First-principles data

compound; symmetry; case; theory; remark; result; experiment
WC-type niobium(III) nitride; P-6m2; (0001) biaxial strain, ε = -2.4%; RPBE; -; "density of states within about 0.2 eV of the Fermi energy 0.096 states/eV per atom; strain-induced change in total energy 29.43 meV/atom; mean in-plane stress σ∥ (positive = tensile) -18.46 GPa"; -
rhombohedral HfZr2NbO8; R-3m; -; PBEsol; -; "density 7.609 g/cm³; ⟨dNN⟩ 2.162 Å; unit-cell edge length a 3.555 Å; c-axis length 34.81 Å; ⟨dNN⟩ (Nb site, 8-fold coordination) 2.150 Å"; -
Al4TeSeS2; Pm; -; PBEsol; -; formation enthalpy -0.6 eV atom⁻¹; -
cubic ordered Ba0.5Sr0.5Hf0.5Ti0.5O3; F-43m; -; PBEsol; -; theoretical energy band gap 2.5 eV; -
tetragonal AlPS4 (aluminium thiophosphate); P-42c; (001) biaxial strain, ε = +0.8%; HSE06; -; theoretical energy band gap 3.5 eV; -
rhombohedral Al4C3; R-3m; -; PET-MAD-S 1.6+D3(BJ) (machine-learned potential); -; lowest zone-centre optic mode frequency (negative when imaginary) 172.5 1/cm; -
orthorhombic CuGaS2 (copper thiogallate); Ama2; -; SevenNet-0+D3(BJ) (machine-learned potential); -; V/N 18 Å3/atom; CuGaS2 (I-42d): volume = 18.75 Å³/atom (diffraction)
marcasite-type FeP2; Pnnm; -; HSE06; -; theoretical energy band gap 1.7 eV; band gap = 0.37 eV
rhombohedral ZrSnGeSi3N8; R3m; uniaxial strain ∥ [0001]: -1.2%; r2SCAN; -; V/N 10 Å3/atom; -
rhombohedral InFeNiO4; R3m; -; PBE; -; "density 5.834 g/cm³; ⟨dNN⟩ 2.002 Å; unit-cell edge length a 3.393 Å; c-axis length 25.13 Å; ⟨dNN⟩ (Ni site, 5-fold coordination) 2.023 Å"; -
tetragonal Ge (germanium); I4/mmm; -; r2SCAN; -; bulk elastic modulus 69 GPa; Ge (Fd-3m): bulk modulus = 75.8 GPa
rhombohedral Hf6Mn8Fe8Si7; R3m; -; PBE; -; V/N 13 Å3/atom; -
Ti3VSi8; Amm2; -; r2SCAN; -; formation enthalpy -0.5 eV atom⁻¹; -
monoclinic Zr2MoSnTe8; P2/m; -; MACE-MPA-0 (machine-learned potential); doubtful: it relaxed to a cell whose proportions differ from the given one's by over 8%; bulk elastic modulus 11 GPa; -
CsAu3O2; P-3m1; on the lattice of CsAg3O2; GLLB-SC; doubtful; hole conductivity effective mass (directional harmonic mean) 0.607 mₑ; -
tetragonal CSi3; P-4m2; -; LDA; -; bulk elastic modulus 133 GPa; -
dolomite CaMgC2O6; -; -; mBJ; -; theoretical energy band gap 7.5 eV; -
InGa4As2Sb3; I-4m2; +0.8% biaxial strain in the (001) plane; PBEsol; -; "unit-cell edge length a 4.299 Å; c-axis length 29.76 Å; density 5.486 g/cm³; ⟨dNN⟩ 2.582 Å; shortest Ga nearest-neighbour distance 2.526 Å; longest Ga bond length in the first coordination shell 2.636 Å"; -
orthorhombic CoCuSn8; C222; keeping the CoAuSn8 lattice; PBEsol; -; "⟨dNN⟩ 2.695 Å; ⟨dNN⟩ (Cu site, 8-fold coordination) 2.802 Å"; -
MgZnO2; P-6m2; -0.8% uniaxial strain along [0001]; GW (G₀W₀@PBEsol); -; theoretical smallest direct gap 3.833 eV; MgZnO2 (alloy, P63mc): band gap = 4.5 eV (film)
Cd3Hg2Te5; R3m; -; PBE; -; "elastic constant C44 10.95 GPa; VRH Poisson's ratio 0.338; longitudinal sound velocity vl (polycrystalline) 2.868 km s⁻¹; speed of sound (shear waves, polycrystal) 1.420 km s⁻¹; Debye temperature from elastic constants 143.0 K"; -
tetragonal TlAgNiF4; I4mm; keeping the TlNaNiF4 lattice; LDA+U; -; maximum atom-resolved spin moment 1.767 μ_B; -
monoclinic AlInGa4P4As2; Cm; (100) biaxial strain, ε = +2%; GFN1-xTB (tight binding); -; "strain-induced change in total energy 7.756 meV/atom; mean in-plane stress σ∥ (positive = tensile) 2.633 GPa"; -
GaTe; -; sheet, -1% biaxial strain in its plane; r2SCAN; -; theoretical energy band gap 1.9 eV; -
tetragonal ordered Sc0.25Ga0.5Al0.25N; P-42m; -; HSE06; -; theoretical smallest direct gap 4.205 eV; -
orthorhombic ordered Zr0.75Ti0.25Se2; Amm2; -; PBE; -; hole conductivity effective mass (directional harmonic mean) 0.272 mₑ; -
Se3Cl2; P21/c; +1.2% uniaxial strain along [100]; SCAN; doubtful; hole conductivity effective mass (directional harmonic mean) 1.476 mₑ; -
GaSb; I-4m2; at 1.5 GPa; optB88-vdW; -; V/N 25 Å3/atom; -
orthorhombic ordered In0.5Ga0.5Se0.5Te0.5; Ima2; (001) biaxial strain, ε = -2.4%; r2SCAN; -; "longest Te bond length in the first coordination shell 2.819 Å; relative change in the (001) interplanar spacing 3.030 %"; -
monoclinic Ta3GeSi5; Cm; -; AM05; -; formation enthalpy -0.5 eV atom⁻¹; -
InGaSb2; P3m1; -; r2SCAN+D3(BJ); -; "elastic constant C44 21.41 GPa; VRH Poisson's ratio 0.275; Vickers hardness (empirical model) 3.900 GPa; longitudinal sound velocity vl (polycrystalline) 3.841 km s⁻¹; speed of sound (shear waves, polycrystal) 2.141 km s⁻¹; Debye temperature from elastic constants 224.7 K"; -
tetragonal Sr2HfSnO6; P4/mmm; at 5 GPa; BLYP; -; V/N 14 Å3/atom; -